DFT results

1. RuIr3O8 in Immm: r2SCAN meta-GGA cell volume per atom 10.6 Å3/atom
2. In2SeS in R3m: r2SCAN meta-GGA magnetization M 0.00 μB/atom
3. RbCu3Se2 in R-3m, (11-23) face: r2SCAN+rVV10 surface energy γ 0.15 J/m²
4. BaSn3 in P63/mmc: r2SCAN meta-GGA cell volume per atom 32.3 Å3/atom; vs observed: volume 30.93 Å³/atom (120 K, diffraction)
5. ZnP2N4 in I-42d: r2SCAN meta-GGA cell volume per atom 9.7 Å3/atom
6. Sr3IrO6 in P21/c: Boltzmann equation in the hybrid HSE06 ratio of coherences' conductivity κ_C to total lattice thermal conductivity at room temperature (Boltzmann equation, HSE06) 19.15 %, mean frequency-normalised phonon linewidth at room temperature from HSE06 Boltzmann transport 3.78 %
7. LiTa8Mo4N16 in P4/mmm: r2SCAN+rVV10 width of the photon-energy interval showing hyperbolic behaviour 1.59 eV, CIE 1976 a,b chroma 16, lightness index L* 79, CIELAB a* 11, b* 11, minimum ħω_p over polarizations 1.73 eV
8. VRh in Cmmm: r2SCAN meta-GGA E_form -0.43 eV per atom
9. ZrNb3N4 in P-6m2, spin-orbit: if heavy: r2SCAN meta-GGA electrical resistivity of a square nanowire 8 nm wide at room temperature (r2SCAN, with any SOC correction) 41.3 micro-ohm cm
10. Mo4SiO8 in F-43m: HSE06 hybrid DFT calculated lowest direct bandgap 2.06 eV
11. Zr5Pb2Te in Cmcm, (130) face: r2SCAN+rVV10 surface energy γ 1.44 J/m²
12. CuCd in Pm-3m: r2SCAN+rVV10 cell volume per atom 15.4 Å3/atom
13. SnSb2 in P6/mmm: r2SCAN+rVV10 cell volume per atom 27.9 Å3/atom
14. LaScGaN3 in Cc: r2SCAN meta-GGA cell volume per atom 15.2 Å3/atom
15. Li2Cd3GeTe4S2 in P1, (010) surface: r2SCAN meta-GGA surface energy γ 0.24 J/m²
16. ordered In0.25Ga0.75 in Pm-3m: r2SCAN+rVV10 cell volume per atom 19.8 Å3/atom
17. Cu3SeS2 in R-3m: r2SCAN meta-GGA magnetization M 0.00 μB/atom
18. Be12SiB6 in Cm: r2SCAN meta-GGA E_form -0.02 eV per atom
19. BeO in P42/mnm, temperature: 300, grain: 20: Boltzmann equation in r2SCAN directionally averaged lattice thermal conductivity κ_L at room temperature from the r2SCAN phonon BTE 206.91 W m-1 K-1, lowest directional κ_L at room temperature (r2SCAN, phonon BTE) 160.13 W m-1 K-1, lattice thermal conductivity anisotropy ratio κ_max/κ_min at room temperature (BTE, r2SCAN) 1.88, ⟨Γ/ω⟩ (phonon BTE, r2SCAN, 300 K) 0.28 %, coherence fraction κ_C/(κ_P + κ_C) at room temperature from r2SCAN BTE calculations 0.24 %, isotropically averaged lattice contribution to the thermal conductivity for a crystallite size of 20 nm at room temperature (DFT, r2SCAN) 37.0 W m-1 K-1; vs observed: BeO (P63mc): thermal conductivity 2.1 W/(cm K) (ceramic, 98% BeO)
20. Rb2RuNOF5 in I4mm: optB86b-vdW magnetization M 0.00 μB/atom
21. K2Ti4O9 in P21/m: r2SCAN+U magnetization M 0.00 μB/atom
22. GaAl11O17 in P63/mmc, (0001) surface: r2SCAN meta-GGA ionization energy 6.25 eV
23. MgPa2O6 in C2/c: HSE06 hybrid DFT E_form -3.57 eV per atom
24. Li2LuYFe2H12 in I-42d: DFT (PBEsol) E_form -0.57 eV per atom
25. Y3ZrN4 in Cmmm: r2SCAN meta-GGA Fermi velocity (RMS average) 9.19 10⁵ m/s, plasma frequency for light polarized along a 4.90 eV, intraband plasma frequency for b-axis polarisation 4.67 eV, c-axis plasma frequency 5.02 eV
26. Y4BiTe3 in Pm-3m, (100) face: r2SCAN meta-GGA surface energy γ 0.41 J/m²
27. Ti3ON in Imm2: r2SCAN meta-GGA magnetization M 0.00 μB/atom
28. RbSn3Sb3 in Cmc21: HSE06 hybrid DFT magnetization M 0.00 μB/atom
29. NiPdS3 in P21/m: r2SCAN+rVV10 magnetization M 0.00 μB/atom
30. MgNiP2O7 in P1: r2SCAN+U highest longitudinal piezoelectric stress constant 0.96 C m⁻², hydrostatic piezoelectric charge coefficient 1.9 pC/N, maximum effective transverse piezoelectric coefficient e31,f 1.72 C m⁻²
31. KTl3Mn2Sn2Te8 in P222: r2SCAN+rVV10 cell volume per atom 32.3 Å3/atom
32. Ga4OSe4 in P2/m: r2SCAN meta-GGA magnetization M 0.00 μB/atom